Computed values

orthorhombic TiTaO$_{4}$ (Cmmm, #65) / RPBE / average volume per atom: 11.7 Å^3/atom
orthorhombic Ti$_{2}$As$_{2}$O (Cmcm, #63) / MACE-MPA-0 (machine-learned potential) / average volume per atom: 24.0 Å^3/atom
Pd2Ni3 (C2/m) / GGA-PBE / average volume per atom: 12.8 Å^3/atom
orthorhombic MoReS$_{2}$Te$_{2}$ (Imm2, #44) / GGA-PBEsol / average volume per atom: 21.3 Å^3/atom
ferroelectric LiTaO$_{3}$ / GGA-PBE / average volume per atom: 10.8 Å^3/atom; vs experiment: volume = 10.57 Å³/atom (293 K, diffraction)
monoclinic VMo$_{2}$GeSi$_{5}$ (Cm, #8) / SevenNet-0 (machine-learned potential) / average volume per atom: 13.7 Å^3/atom
orthorhombic Ti$_{3}$Ge$_{2}$Si$_{4}$ (C222, #21) / GGA-PBE / average volume per atom: 14.8 Å^3/atom
tetragonal ordered Al$_{0.25}$In$_{0.25}$Ga$_{0.5}$As (P$\bar{4}$2m, #111) / GGA-PBEsol / average volume per atom: 24.0 Å^3/atom
orthorhombic ordered Zr$_{0.5}$Ti$_{0.5}$Si (Pmn2$_{1}$, #31) / PET-OMAD-S (machine-learned potential) / average volume per atom: 15.9 Å^3/atom
Sc2TiSiO7 (Cm) / rigid-ion Morse (force field) / average volume per atom: 12.5 Å^3/atom
orthorhombic ordered Al$_{0.5}$Ga$_{0.5}$As$_{0.75}$Sb$_{0.25}$ (Pmm2, #25) / r²SCAN / average volume per atom: 24.3 Å^3/atom
orthorhombic ordered Sn$_{0.5}$Si$_{0.5}$O$_{2}$ (Pmn2$_{1}$, #31) / GGA-PBE / average volume per atom: 10.3 Å^3/atom
Al4SbAs3 (P-43m) / r²SCAN / average volume per atom: 24.4 Å^3/atom
monoclinic SnSi$_{2}$O$_{6}$ (C2, #5) / MACE-MPA-0 (machine-learned potential) / average volume per atom: 14.9 Å^3/atom
rhombohedral CsICl$_{2}$ (R$\bar{3}$m, #166) / MACE-MPA-0 (machine-learned potential) / average volume per atom: 39.1 Å^3/atom; vs experiment: volume = 35.27 Å³/atom (diffraction)
2H-SnS$_{2}$ (P$\bar{3}$m1, #164) / PBE+D3(BJ) / average volume per atom: 22.5 Å^3/atom
NbSnS2Se2 (P2/m) / LDA / average volume per atom: 22.2 Å^3/atom
R-Nb$_{2}$O$_{5}$ / GGA-PBE / average volume per atom: 14.3 Å^3/atom; vs experiment: volume = 14.64 Å³/atom (diffraction)
In4AsP3 (P-43m) / MACE-MPA-0 (machine-learned potential) / average volume per atom: 27.4 Å^3/atom
cubic AgCd (Pm$\bar{3}$m, #221) / GGA-PBEsol / average volume per atom: 18.2 Å^3/atom; vs experiment: volume = 18.46 Å³/atom (diffraction)
Cu3Au-type Ni$_{3}$Mn / PET-OMat-S (machine-learned potential) / average volume per atom: 11.2 Å^3/atom; vs experiment: volume = 11.60 Å³/atom (diffraction)
monoclinic WMoReS$_{6}$ (Cm, #8) / r2SCAN+D3(BJ) / average volume per atom: 17.9 Å^3/atom
In3Al3P2As4 (C222) / MACE-MPA-0 (machine-learned potential) / average volume per atom: 25.3 Å^3/atom
tetragonal LiZr$_{2}$Sb$_{3}$ (P$\bar{4}$m2, #115) / SCAN / average volume per atom: 22.6 Å^3/atom